Computed values

1. K₂Sr₂OI₄ [#72]: G0W0@r2SCAN (with r2SCAN's spin-orbit coupling added) minimum vertical band gap from one-shot GW with spin-orbit coupling 4.86 eV, theoretical minimum direct gap minus fundamental gap from G0W0 with spin-orbit coupling 0.00 eV
2. CaMgPd [P-62m], wavelength: 633, thickness: 10: r2SCAN, from the optical spectrum Drude plasma frequency 4.36 eV
3. AgAlSnSe₄ [#82]: DFT (r2SCAN) cell volume per atom 27 Å^3/atom
4. Ca₂HgZn₂ [#139]: r2SCAN, from the optical spectrum Drude plasma frequency 5.54 eV
5. CuScS₂ [#156]: r2SCAN+D4 m*_DOS,e 2.17 mₑ, minimum CB to CB+1 separation ΔE_min around the CBM 1.52 eV, electron effective mass in the lightest direction 0.79 mₑ, electron effective mass in the heaviest direction 0.95 mₑ, CB to CB+1 separation ΔE at the CBM k-point 1.72 eV, density of states effective mass of holes mdh 1.27 mₑ
6. Na₂SnSe₃ [#9]: r2SCAN+rVV10 formation energy per atom -0.9 eV per atom
7. Ti(SCN)₂Cl₂ [#2]: r2SCAN, of the electrons alone optical anisotropy Δn 0.820, refractive index 2.124
8. MgHg₂ [#139]: DFT-PBE cell volume per atom 23 Å^3/atom; vs measured: volume 21.60 Å³/atom (diffraction)
9. rubidium hexachloropalladate [#164]: r2SCAN+rVV10 cell volume per atom 26 Å^3/atom; vs measured: Rb2PdCl6 (Fm-3m): volume 27.69 Å³/atom (diffraction)
10. Ra₂MgCl₆ [#225]: hybrid DFT (HSE06) formation energy per atom -2.4 eV per atom
11. BiGeO₂(AsO₄) [#1]: hybrid DFT (HSE06) formation energy per atom -1.3 eV per atom
12. ThFe3Ni2 [P6/mmm]: DFT (r2SCAN) rms electron velocity at the Fermi level 3.07 10⁵ m/s, difference in squared plasma frequency (majority spin minus minority spin) 3.2 eV²
13. Ag₂InTaTe₄ [#121]: hybrid DFT (HSE06) theoretical energy gap 0.1 eV
14. Rb₂GeBr₂Cl₂ [#139]: r2SCAN+rVV10 formation energy per atom -1.5 eV per atom
15. ZrCu₄Ag [#216]: DFT (r2SCAN) cell volume per atom 14 Å^3/atom
16. ordered Rb₀.₅Na₀.₅NbO₃ [#38]: GW (G0W0@r2SCAN) theoretical energy gap 3.2 eV
17. Ca₂Pt₃ [#71]: DFT (r2SCAN) r2SCAN square-wire resistivity ρ (w = 8 nm, T = 300 K) 20.6 micro-ohm cm
18. Mg2NiPdSb2 [R3m]: DFT (r2SCAN) ρph(300 K) along the best-conducting direction (r2SCAN) 10.64 micro-ohm cm, resistivity anisotropy ρ_max/ρ_min (r2SCAN) 1.21, Ziman resistivity ρe-ph at T = 77 K (r²SCAN) 1.84 micro-ohm cm, phonon-limited temperature coefficient of resistivity α (r2SCAN, 300 K) 0.36 % per K, electron transport lifetime τtr at 300 K (Drude model, r2SCAN) 13.6 fs, r2SCAN plasma frequency 5.63 eV
19. VO2F [Cc]: r2SCAN+rVV10 lowest optical phonon frequency 111 cm⁻¹, maximum phonon frequency ω_max at Γ (with NAC) 1025 cm⁻¹
20. La₂C₂I [#2]: DFT (r2SCAN) cell volume per atom 24 Å^3/atom
21. TlAuGe₂Br₄ [#140]: r2SCAN+rVV10 theoretical energy gap 0.0 eV
22. silver(I) tungstate [#31]: DFT (r2SCAN) formation energy per atom -1.3 eV per atom; vs measured: Ag2WO4 (phase not stated): formation enthalpy -221.2 kcal/mol, or -1.37 eV/atom (298 K)
23. Li2BeCl4 [I-42m]: DFT (r2SCAN) formation energy per atom -1.9 eV per atom; vs measured: Li2BeCl4 (phase not stated): formation enthalpy -1320 kJ/mol (298 K)
24. TlTaSe₂ [#187]: r2SCAN+rVV10 spectral width of the transparent region above the lowest plasmon frequency 0.00 eV, width of the energy window where the principal components of Re ε differ in sign 0.16 eV, chroma √(a*² + b*²) 2, CIELAB L* 62, colour coordinate a* 2, yellowness (b*) 0.00
25. NaGe₂H₂(OH) [#164]: hybrid DFT (HSE06) theoretical energy gap 1.9 eV
26. LiTcAl₂ [#225]: DFT (r2SCAN) formation energy per atom -0.3 eV per atom
27. ZnBe₂I₄Br₂ [#118]: G0W0@r2SCAN (with r2SCAN's spin-orbit coupling added) minimum vertical band gap from one-shot GW with spin-orbit coupling 5.22 eV, theoretical minimum direct gap minus fundamental gap from G0W0 with spin-orbit coupling 0.00 eV
28. ordered Na₀.₅Li₀.₅CoS₂ [#164]: r2SCANh theoretical energy gap 1.9 eV
29. TaO₂(ClO₂) [#7]: r2SCAN, of the electrons alone, at long wavelengths optical anisotropy Δn 0.062, refractive index 2.037
30. RbEuCl₃ [#221]: DFT (LDA) attenuation length at a wavelength of 30.4 nm from time-dependent DFT 55.3 nm, attenuation length at a wavelength of 58.4 nm from time-dependent DFT 12.1 nm, TD-DFT reflectivity R at λ = 30.4 nm 0.46 %, TD-DFT reflectivity R at λ = 58.4 nm 4.6 %, ratio of the absorption depth at 30.4 nm to that at 58.4 nm 4.6
31. AlPN₂ [#4]: DFT (r2SCAN) cell volume per atom 13 Å^3/atom
32. LiSrNi₄P₄ [#123]: DFT (r2SCAN) density 5.09 g/cm³, energy relative to competing phases 12 meV atom⁻¹, cohesive energy (E_coh) 4.30 eV per atom, total density of states (TDOS) at EF 0.58 per eV per atom